{"formula": "anatase TiO2", "sg": "I41/amd, no. 141", "case": "-2.25% [001] uniaxial strain", "xc": "PET-OMat-S (machine-learned potential)", "remark": "without LO-TO splitting", "highest optical phonon frequency at Γ [1/cm]": 596, "lab value": "unstrained TiO2 (anatase, I41/amd): highest zone-centre phonon = 639 cm⁻¹ (powder, Raman)"}
{"formula": "AuZnAl", "sg": "F-43m, no. 216", "case": "in the unit cell of PtZnAl", "xc": "GGA-PBE", "remark": "without LO-TO splitting", "highest optical phonon frequency at Γ [1/cm]": 254}
{"formula": "δ′-NbN", "sg": "P63/mmc", "xc": "GGA-PBE", "remark": "without LO-TO splitting", "highest optical phonon frequency at Γ [1/cm]": 639}
{"formula": "PtSiCSn", "sg": "R3m, no. 160", "xc": "rev-vdW-DF2", "remark": "without LO-TO splitting", "highest optical phonon frequency at Γ [1/cm]": 754}